Simulation summary

With PET-MAD-S 1.6 (machine-learned potential), we obtain for the (110) tetragonal CaSrO2 surface (#123) (17.4 Å film) an E_surf of 0.61 J/m².
With HSE, we obtain for the (001) monoclinic K2TeSe3 surface (#14) (18.8 Å film) a computed electronic band gap of 2.69 eV.
Calculations on orthorhombic GaAl2Zn3Ir6 (#65) with r²SCAN yield a DOS within ~0.4 eV of EF of 0.250 states/eV per atom, a shear modulus (VRH average) of 117.9 GPa, a VRH-averaged elastic modulus E of 304.2 GPa, an alloy formation enthalpy from the P4/mmm parent compounds Ir2ZnAl and Ir2ZnGa of 0.536 meV per atom, a polycrystalline Poisson's ratio ν (Hill average) of 0.290 and a speed of sound (longitudinal, polycrystalline) of 5.139 km s⁻¹.
Calculations on the (0001) rhombohedral Pd6Ca8Sr surface (#148) (12.0 Å film) with HSE yield a DOS within ~0.2 eV of EF of 0.415 states/eV per atom.
With GGA-PBEsol, we obtain for Cs2UBr6 (Fm-3m) an a of 11.00 Å, a mass per unit volume of 4.908 g cm⁻³, an average distance from each atom to its closest neighbor of 3.003 Å and a minimum nearest-neighbour distance of 2.749 Å. Measurements on Cs2UBr6 (Fm-3m) find a = 11.07 Å (X-ray powder diffraction).
With r²SCAN, we obtain for tetragonal NaRbO (#129) an a of 4.055 Å and a c-axis lattice parameter of 6.493 Å. In experiments on it, a = 4.093, c = 6.531 Å (anti-PbFCl).
Calculations on Mo incorporated on the W sublattice (next to 6 S) in orthorhombic W3NbS6Se2 (#44) (1 in 6) with rVV10 yield a DOS within ~0.4 eV of EF of 0.310 states/eV per atom.
With HSE, we obtain for the (010) orthorhombic VCsO3 surface (#57) (6.1 Å film) a VBM depth below vacuum of 6.99 eV.